DFT results

We ran PET-OMat-S (machine-learned potential) on AuTi3N (P63/mmc) and found that its Voigt–Reuss–Hill shear modulus is 65.62 GPa, its Hill Young's modulus E$_H$ is 172.1 GPa, its elastic stiffness constant C$_{11}$ is 267.6 GPa, its elastic stiffness constant C$_{12}$ is 103.4 GPa, its elastic stiffness constant C$_{13}$ is 87.82 GPa and its elastic stiffness constant C$_{33}$ is 275.0 GPa.
We ran LDA on Ti2Ru3IrAl2 (I-4m2) and found that its density of states within about 0.2 eV of the Fermi energy is 0.519 states/eV per atom.
When θ-MnN (uniaxially strained by -3% along [110]) is calculated with PBEsol, the calculated E$_{gap}$ is 0.00 eV.
We ran HSE06 on PbRuTeO$_6$ (P312, no. 149) and found that its ΔH$_f$ is -1.07 eV/atom.
When In$_3$GaSe$_4$ (R3m, no. 160) (uniaxially strained by +1.6% along [11$\bar{2}$0]) is calculated with HSE06+D3(BJ), the calculated lowest direct band-gap energy E$_{dir}$ is 0.982 eV, the total energy per atom referenced to zero strain is 1.423 meV/atom and the tension-positive uniaxial stress is 1.046 GPa.
We ran PET-OMat-S (machine-learned potential) on Zr$_8$MgAl (P4/m, no. 83) and found that its elastic stiffness constant C$_{44}$ is 51.39 GPa, its Poisson's ratio (Voigt–Reuss–Hill average) is 0.306, its longitudinal sound speed in the polycrystalline material is 4.623 km s⁻¹, its S-wave velocity of the polycrystalline material is 2.444 km s⁻¹ and its Debye temperature Θ$_D$ from the average sound velocity is 288.9 K.
In experiments on NiSi (Pnma), the highest zone-centre phonon is 398 cm⁻¹ (film, Raman scattering at room temperature). We ran HSE06 on MnP-type NiSi ([100] axis strained by +2%, remaining dimensions unchanged) (remark: without LO-TO splitting) and found that its highest phonon wavenumber at q = 0 (without LO–TO splitting) is 412 cm-1.
We ran r²SCAN+D3(BJ)-ATM on La2YF3Br6 (C2/m) and found that its calculated E$_{gap}$ is 4.14 eV.
We ran HSE06 on Na2Ga2Se3Te (C2) (on the lattice of Ag2Ga2Se3Te) and found that its calculated lowest direct band-gap energy E$_{dir}$ is 2.988 eV.
We ran PBEsol on NaMoCl6 (R-3) (+1% uniaxial strain along [0001]) and found that its wavenumber of the lowest-lying optical phonon at the Brillouin zone centre (negative if imaginary) is 57.15 cm-1.
When BeCdZn$_2$Te$_4$ (Cm, no. 8) is calculated with DD-RSH-CAM, the calculated E$_{gap}$ is 2.55 eV.
When MgCd$_3$TeS$_3$ (Cm, no. 8) is calculated with HSEsol, the electron band mass is 0.17 m_0.
When HfZnNiAl (F$\bar{4}$3m, no. 216) is calculated with r²SCAN (remark: doubtful: two programs disagree under PBEsol), the electrical resistivity at 300 K is 26.9 μΩ·cm.
We ran PBEsol on HfTiN$_2$S (I4mm, no. 107) and found that its elastic stiffness constant C$_{13}$ is 102.2 GPa, its elastic stiffness constant C$_{33}$ is 234.0 GPa, its elastic stiffness constant C$_{44}$ is 4.39 GPa and its Poisson's ratio (Voigt–Reuss–Hill average) is 0.410.
We ran PBEsol on CsO2F2 (C2/m) (on the lattice of RbO2F2) and found that its density of states within about 0.2 eV of the Fermi energy is 0.844 states/eV per atom.
We ran r²SCAN+SOC on La$_2$Ag$_6$AlGa$_3$ (P$\bar{6}$m2, no. 187) and found that its density of states within about 0.4 eV of the Fermi energy is 0.525 states/eV per atom.
We ran r²SCAN+D3(BJ) on Ta2W2S7Se (P3m1) and found that its ΔH$_f$ is -1.08 eV/atom.
When CsLiSO4 (F-43m) is calculated with PBEsol, the electron band mass is 0.58 m_0.
When SiC (P3m1, no. 156) is calculated with BEEF-vdW, the wavenumber of the lowest-lying optical phonon at the Brillouin zone centre (negative if imaginary) is 166.8 cm-1.
We ran PBEsol on Zn$_5$S$_3$SeTe (R3m, no. 160) (biaxially strained by +1.5% in the (10$\bar{1}$0) plane) (remark: without LO-TO splitting) and found that its highest phonon wavenumber at q = 0 (without LO–TO splitting) is 322 cm-1.
We ran AK13 on Ga$_3$PAs$_2$ (Cmc2$_1$, no. 36) (lattice parameters set to Al$_3$PAs$_2$ values) and found that its calculated lowest direct band-gap energy E$_{dir}$ is 1.751 eV.
When Mg$_2$Y$_3$Al (P$\bar{3}$m1, no. 164) is calculated with r²SCAN+SOC, the density of states within about 0.2 eV of the Fermi energy is 0.869 states/eV per atom.
When NiAlF$_6$ (C2/m, no. 12) (lattice parameters set to PtAlF$_6$ values) is calculated with rVV10, the magnetization M is 0.12 μ_B/atom.
When CuAgAl$_2$S$_2$Se$_2$ (P1, no. 1) is calculated with PBEsol0, the calculated lowest direct band-gap energy E$_{dir}$ is 3.169 eV.